DFT results

1. PS (space group P-3m1): rVV10 volume 19.2 Å³ per atom; vs expt.: PS (C2/c): volume 23.57 Å³/atom (diffraction)